DFT results

Compound  Space group  System  Functional  Remark  Result  experimental value
Ca6PtO8  Fm-3m  -  DFT (PBEsol)  -  bulk modulus B 112 GPa  -
CaZn4Si3  P4/mmm  -  AM05  doubtful: it includes the strain energy of another functional's geometry  formation energy per atom -0.16 eV/atom  -
ordered In0.75Ga0.25As0.25P0.75  Pm  -  DFT (PBEsol)  -  cell volume per atom 24.6 Å^3/atom  -
ordered Hf0.75Ti0.25O2  C2/m  constrained to the Hf3ZrO8 lattice  PET-OMat-S (machine-learned potential)  without LO-TO splitting  maximum zone-center phonon frequency (no LO-TO splitting) 722 cm-1  -
NaMgAs  P-6m2  -  PET-MAD-S 1.6 (machine-learned potential)  -  cell volume per atom 25.8 Å^3/atom  NaMgAs (P4/nmm): volume 23.18 Å³/atom (diffraction)
ordered Ba0.5Sr0.5Te  R3m  constrained to the BaCaTe2 lattice  DFT (PBEsol)  -  computed direct gap E_g,dir 1.925 eV  -
potassium nitrite  Imm2  -  DFT-LDA  -  computed direct gap E_g,dir 2.457 eV  -
ordered BaMgSe0.5S1.5  Pmm2  uniaxial strain ∥ [001]: +2%, transverse dimensions constant  DD-r²SCANH  -  computed energy gap 3.77 eV  -
CuScCl4  I-4  -  HSE06 hybrid DFT  -  computed direct gap E_g,dir 4.075 eV  -
MnCo2Ge  Fm-3m  at 10 GPa  r2SCAN meta-GGA  -  cell volume per atom 11.0 Å^3/atom  -
mercury selenide  Cmc2_1  -  M08-SO  -  computed energy gap 0.94 eV  HgSe (F-43m): band gap 0.0 eV (zero-gap material)
GaIn2B2N5  Cm  -  r2SCAN meta-GGA  -  effective mass of electrons 0.22 m₀  -
La2AgIn3  P3m1  under 6 GPa pressure  HISS  -  cell volume per atom 25.5 Å^3/atom  -
CaZnSi  P6_3/mmc  -  DFT (PBEsol)  -  density of states within about 0.2 eV of the Fermi energy 0.242 states/eV per atom; intraband plasma frequency ω_p (isotropic average) 1.829 eV; in-plane Drude plasma frequency 1.982 eV; unscreened plasma frequency along c 1.476 eV; direction-averaged ρλ 63.98 10⁻¹⁶ Ω m²; basal-plane ρλ 65.23 10⁻¹⁶ Ω m²  -
MgNiO2  P4/mmm  -  r2SCAN meta-GGA  -  min. optical phonon freq. at Γ (imag. as negative) 204.6 cm-1  -
Y6SbO12  R-3  -  HSE12s  -  density of states within about 0.4 eV of the Fermi energy 0.427 states/eV per atom  -
NbTiC  P4/nmm  -  rSCAN  -  cell volume per atom 13.7 Å^3/atom  -
Cd5MgSTe5  P3m1  -  r2SCAN meta-GGA  -  formation energy per atom -0.66 eV/atom  -
lithium thioindate  Pmn2_1  -  r2SCAN meta-GGA  -  effective mass of electrons 0.30 m₀  -
Na2ThP2  P-3m1  +3% [0001] uniaxial strain  r2SCAN meta-GGA  -  mean lateral strain ε_lat -0.541 %  -
Ba2Cu2Cd2S5  C2/m  -  mBEEF  doubtful: it includes the strain energy of another functional's geometry  formation energy per atom -1.18 eV/atom  -
GaAl2As3  I-4m2  at 3 GPa  GLLB-SC  -  computed direct gap E_g,dir 2.425 eV  -
Ca2CdAs2  Cmc2_1  -  DFT-LDA  -  computed energy gap 0.93 eV  band gap 1.0 eV (UV/vis absorption)
Cs2NaAlBrF5  I4mm  -  r²SCAN+D3(BJ)  -  effective mass of electrons 0.49 m₀  -
full-Heusler HfCo2Ga  -  uniaxial strain ∥ [111]: -3%, transverse dimensions constant  r2SCAN meta-GGA  -  density of states within about 0.2 eV of the Fermi energy 0.315 states/eV per atom; average Fermi velocity 4.462 10⁵ m/s; spin polarisation in the vicinity of the Fermi level 83.39 %; max. atomic spin moment m_s 0.736 Bohr magnetons; E_strain 13.25 meV per atom; uniaxial stress σ (positive in tension) -11.15 GPa  -
Sc2Zr2O7  Fd-3m  -  r2SCAN meta-GGA  doubtful  hole eff. mass (directional harmonic avg.) 1.134 m₀  -
HfAuCd2  F-43m  -  vdW-DF3-opt2  -  bulk modulus B 115 GPa  -
Rb2PoCl6  I4/m  -  DFT (PBEsol)  -  static dielectric constant ε_0 8.0  -
ordered Mg0.6Zn0.4Se0.4Te0.6  R3m  -  HSE06 hybrid DFT  -  formation energy per atom -0.96 eV/atom  -
Bi2In2SO5  P1  -  r2SCAN meta-GGA  -  static dielectric constant ε_0 30.7  -
CoNi2Cu  P4/mmm  -  DFT-LDA  -  density of states within about 0.4 eV of the Fermi energy 1.085 states/eV per atom; spin polarisation in the vicinity of the Fermi level -50.10 %; max. atomic spin moment m_s 1.606 Bohr magnetons  -
ordered Cd0.4Zn0.6Se0.6Te0.4  R3m  (11-20) in-plane biaxial strain of +1%  Stillinger-Weber (force field)  -  min. optical phonon freq. at Γ (imag. as negative) 34.50 cm-1  -